crystal  symmetry  system  method  volume [Å³/atom]  experiment
SnMgS2  R-3m, no. 166  under an applied pressure of 2 GPa  GGA-PBEsol  20  -
zinc-blende CdTe  F-43m  -0.5% uniaxial strain along [111]  GGA-PBEsol  34  unstrained CdTe (F-43m): volume = 34.01 Å³/atom (diffraction)